{"compound": "In3AuAgAsTe4", "space_group": "C2, monoclinic", "method": "HSE06 hybrid DFT", "computed E_g [eV]": 0.9}
{"compound": "Cs4(CN)I3", "space_group": "R3m", "method": "r2SCAN meta-GGA", "computed E_g [eV]": 4.7}
{"compound": "Cu3Nb4", "space_group": "P6/mmm, hexagonal", "method": "r2SCAN meta-GGA", "computed E_g [eV]": 0.0}
{"compound": "CrPoBr", "space_group": "P21/m", "method": "HSE06 hybrid DFT", "computed E_g [eV]": 1.0}
{"compound": "AlDy2FrO5", "space_group": "R32, rhombohedral", "method": "r2SCAN meta-GGA", "remark": "4f levels left out", "computed E_g [eV]": 4.6}
{"compound": "IrAl2O5", "space_group": "C2/m, monoclinic", "method": "r2SCAN meta-GGA", "computed E_g [eV]": 0.6}
{"compound": "Cs3SI", "space_group": "Pnma, orthorhombic", "method": "HSE06 hybrid DFT", "computed E_g [eV]": 2.1}
{"compound": "TeO2", "space_group": "P212121", "method": "HSE06 hybrid DFT", "computed E_g [eV]": 4.2, "measured": "TeO2 (α, P41212): optical gap 3.75 eV"}
{"compound": "Cs7KTl4Mn4Br12Cl12", "space_group": "C2", "method": "r2SCAN+rVV10", "computed E_g [eV]": 0.3}
{"compound": "HfLaSbO5", "space_group": "C2221, orthorhombic", "system": "no spin", "method": "r2SCAN+rVV10", "computed E_g [eV]": 3.1}
{"compound": "MgGeP2", "space_group": "I-42d", "method": "HSE06 hybrid DFT", "computed E_g [eV]": 2.1, "measured": "MgGeP2 (sphalerite, F-43m): band gap 2.0 eV"}
{"compound": "MgVSiO4", "space_group": "Pnma", "method": "r2SCAN meta-GGA", "computed E_g [eV]": 2.2}
{"compound": "Tc2MoZn2N6", "space_group": "P1, triclinic", "method": "HSE06 hybrid DFT", "computed E_g [eV]": 0.7}
{"compound": "HfLi2TeO6", "space_group": "Pnn2, orthorhombic", "method": "r2SCAN+rVV10", "computed E_g [eV]": 4.1, "measured": "HfLi2TeO6 (R3): band gap 3.98 eV (powder)"}
{"compound": "AgLi2AsS4", "space_group": "I-4, tetragonal", "method": "HSE06 hybrid DFT", "computed E_g [eV]": 2.7}
{"compound": "Al2SiO5", "space_group": "Cc, monoclinic", "method": "an optimally tuned hybrid", "computed E_g [eV]": 9.7, "measured": "Al2SiO5 (Pnma): band gap 9.1 eV (single crystal, XPS valence edge plus core-level electron energy loss onset)"}